Calculated properties

| Compound | Symmetry | Case | Theory | Remark | Result | experimental value |
|---|---|---|---|---|---|---|
| Ga2AlN3 | P3m1 | - | revPBE | - | calculated largest gap near E_F 2.575 eV; calculated gap between the highest occupied and lowest unoccupied levels 2.575 eV | Ga2AlN3 (alloy, P63mc): band gap 4.09 eV (film, photoluminescence peak) |
| VNbO5 | P2/m | - | LAK | doubtful | m_e* 1.43 m0 | - |
| Zn4SSe2Te | P3m1 | (11-20) slab, 10.2 Å thick | DFT (PBE) | - | surface formation energy 0.2 J m-2 | - |
| diamond cubic silicon | - | (1 1 0) slab, H-passivated thin film, t = 3.8 Å | DFT-LDA | - | E_vac − E_VBM 5.2 eV | - |
| Ca6Ag6SbAsP4 | P-6 | - | DFT (PBEsol) | - | average volume per atom 20 Å³/atom | - |
| Mo2S3Se | P-6m2 | Fe_Mo (site 1 of 3), 1-in-12 replacement | PBE+D3(BJ) | - | cell spin magnetic moment 2 Bohr magnetons; maximum spin magnetic moment on a single atom 1.320 Bohr magnetons | - |
| MgZn5O6 | Cm | - | DFT (PBE) | - | formation enthalpy -1.6 eV atom⁻¹ | - |
| GaAlPSb | P3m1 | (11-20) slab, 8.3 Å thick | DFT (PBE) | - | average nearest-neighbor distance 2.436 Å; vertical distance between the film's topmost and bottommost nuclei 7.306 Å; closest atom–atom distance 2.328 Å | - |
| ferroelectric LN | - | - | HSE06 hybrid DFT | - | calculated band gap 4.9 eV | optical gap 3.68 eV (direct, stoichiometric composition) |
| H4CdZnO4 | P2/m | - | MACE-MPA-0+D3(BJ) (machine-learned potential) | - | lowest optical-branch frequency at the BZ center (negative for an imaginary mode) 42.83 1/cm | - |
| Ba4Si7Ge | C2 | - | PET-OMat-S (machine-learned potential) | - | average volume per atom 26 Å³/atom | - |
| SnSi9 | Cm | neutral V_Si (site 8 of 9), cell size N_atoms = 30 | r2SCAN meta-GGA | - | average outward movement of the atoms coordinating the defect site -0.068 Å; largest displacement of a host atom 0.141 Å | - |